1. rhombohedral HfNF (space group #166): DFT (PBEsol) (remark: without LO-TO splitting) highest phonon wavenumber at q = 0 (without LO–TO splitting) 618 cm⁻¹
2. tetragonal ZnAg2GeTe4 (space group #121): DFT (r2SCAN) (remark: without LO-TO splitting) highest phonon wavenumber at q = 0 (without LO–TO splitting) 221 cm⁻¹
3. rhombohedral Pb3SnS4 (lead tin sulfide) (space group #166), under 8 GPa pressure: SG4 (remark: without LO-TO splitting) highest phonon wavenumber at q = 0 (without LO–TO splitting) 263 cm⁻¹
4. cubic calcium zirconium oxide (CaZrO3) (space group #221), at the lattice parameters of CaGeO3: optB88-vdW (remark: doubtful: the result may have an error that comes from the set-up or the analysis; without LO-TO splitting) highest phonon wavenumber at q = 0 (without LO–TO splitting) 1024 cm⁻¹
5. monoclinic InAlTe3 (indium aluminum telluride) (space group #11): PET-OMAD-S+D3(BJ) (machine-learned potential) (remark: doubtful: it relaxed to a cell whose proportions differ from the given one's by over 8%; without LO-TO splitting) highest phonon wavenumber at q = 0 (without LO–TO splitting) 384 cm⁻¹
6. tetragonal InGa2AlP4 (indium gallium aluminum phosphide) (space group #82): PET-OMAD-S (machine-learned potential) (remark: without LO-TO splitting) highest phonon wavenumber at q = 0 (without LO–TO splitting) 412 cm⁻¹
7. monoclinic antimony(III) oxide (Sb2O3) (space group #14), -1.2% equibiaxial strain in (010): r²SCAN+D3(BJ) (remark: doubtful: it relaxed to a cell whose proportions differ from the given one's by over 8%; without LO-TO splitting) highest phonon wavenumber at q = 0 (without LO–TO splitting) 691 cm⁻¹ [measured: unstrained Sb2O3 (Pccn): highest zone-centre phonon 683.3 cm⁻¹ (powder, Raman)]
8. α-lithia: DFT (PBEsol) (remark: without LO-TO splitting) highest phonon wavenumber at q = 0 (without LO–TO splitting) 539 cm⁻¹ [measured: highest zone-centre phonon 520 cm⁻¹ (antifluorite, powder, Raman spectroscopy)]
9. orthorhombic Mo2CuB2 (molybdenum copper boride) (space group #71): DFT (PBEsol) (remark: without LO-TO splitting) highest phonon wavenumber at q = 0 (without LO–TO splitting) 720 cm⁻¹
10. tetragonal Au2In2BiSb (gold indium bismuth antimonide) (space group #115), +1% equibiaxial strain in (001): hybrid DFT (HSE06) (remark: without LO-TO splitting) highest phonon wavenumber at q = 0 (without LO–TO splitting) 128 cm⁻¹
11. La2CoCuC (space group P4/mmm): SevenNet-0 (machine-learned potential) (remark: without LO-TO splitting) highest phonon wavenumber at q = 0 (without LO–TO splitting) 842 cm⁻¹
12. monoclinic Ba2ICl3 (space group #8): rVV10 (remark: without LO-TO splitting) highest phonon wavenumber at q = 0 (without LO–TO splitting) 195 cm⁻¹